{"compound": "Zr4S5Se3", "space_group": "No. 6", "method": "rVV10", "volume [Å³ per atom]": 24}
{"compound": "PtNi3Ge2", "space_group": "P4mm", "method": "PET-OMat-S (machine-learned potential)", "volume [Å³ per atom]": 13}
{"compound": "wurtzite lanthanum nitride", "space_group": "No. 186", "measured": "LaN (Fm-3m): volume 18.50 Å³/atom (diffraction)", "method": "PET-MAD-S 1.6 (machine-learned potential)", "remark": "doubtful: it relaxed to a cell whose proportions differ from the given one's by over 8%", "volume [Å³ per atom]": 21}
{"compound": "intermetallic Pt3Cd", "space_group": "No. 166", "method": "DFT-HSE06", "volume [Å³ per atom]": 16}